Simulation summary

Q: What does DFT-PBE give for Co1 Ir1 (R3̄m, rhombohedral) (+0.8% uniaxial strain along [11-20]) (remark: not the ground state)?
A: The c is 12.61 Å, the density is 16.07 g/cc, the average nearest-neighbour interatomic distance is 2.605 Å, the shortest Co nearest-neighbour distance is 2.605 Å, the maximum first-shell bond length around cobalt is 2.684 Å and the average strain perpendicular to the loading direction is -0.192 %.

Q: What does GW (G0W0@PBE) give for ordered In₀.₅Al₀.₅P (P4̄m2, tetragonal)?
A: The computed electronic band gap is 2.20 eV.
Experimentally, In0.5Al0.5P (alloy, F-43m) has a smallest direct gap of 2.61 eV (film, 6e+17 carriers per cm³, p-type cladding layer in laser structure, photoreflectance).

Q: What does RPBE give for Nb1 O4 V1 (I4₁md, tetragonal) (no spin) (remark: doubtful: it includes the strain energy of another functional's geometry)?
A: The ΔE with respect to the FM-initialized state is 415.7 meV per V atom.

Q: What does DFT-PBE give for ordered Mg₀.₅Zn₀.₅O (P4̄m2, tetragonal)?
A: The unit-cell edge length a is 3.284 Å, the c is 4.550 Å, the density is 4.117 g/cc, the average nearest-neighbour interatomic distance is 1.991 Å, the shortest Mg nearest-neighbour distance is 1.985 Å and the maximum first-shell bond length around magnesium is 1.985 Å.

Task: estimate the TPSS result for Re1 S2 Se2 Ta1 (P3m1, trigonal).
Answer: computed electronic band gap 0.00 eV

Q: What does DFT (r2SCAN) give for Cl6 Cu1 In1 Rb2 (Fm3̄m, cubic) (+1.2% biaxial strain in the (001) plane)?
A: The total energy per atom referenced to zero strain is 0.157 meV per atom and the mean in-plane stress σ_∥ (positive = tensile) is 0.125 GPa.

Task: estimate the DFT (r2SCAN) result for TiHfCN (P4/mmm) (+1.5% biaxial strain in the (001) plane).
Answer: computed electronic band gap 0.00 eV

Q: What does DFT-PBE give for Ba1 Ca1 O6 Ti2 (P4/mmm, tetragonal) (+4.5% biaxial strain in the (110) plane, other dimensions held)?
A: The total energy per atom referenced to zero strain is 54.28 meV per atom and the mean in-plane stress σ_∥ (positive = tensile) is 14.39 GPa.

Q: What does DFT (r2SCAN) give for IrRhAl2 (P4/mmm) (+2% biaxial strain in the (001) plane)?
A: The unit-cell edge length a is 3.044 Å, the c is 5.888 Å, the density is 10.62 g/cc, the average nearest-neighbour interatomic distance is 2.603 Å, the shortest Ir nearest-neighbour distance is 2.617 Å and the maximum first-shell bond length around iridium is 2.617 Å.

Q: What does DFT-PBE give for low quartz (SiO₂) (-2% biaxial strain in the (0001) plane)?
A: The V/N is 12.9 Å3/atom.
As measured, unstrained SiO2 (P3221) has a volume of 12.56 Å³/atom (diffraction).

Task: estimate the SevenNet-0 (machine-learned potential) result for Si2 Sn1 (I4₁/amd, tetragonal) (remark: doubtful: it relaxed to a cell whose proportions differ from the given one's by over 8%).
Answer: ΔH_f 0.30 eV/atom

Q: What does GFN1-xTB (tight binding) give for Ge5 Pb1 Si4 (I4̄m2, tetragonal)?
A: The elastic constant C33 is 101.3 GPa and the elastic constant C44 is 37.19 GPa.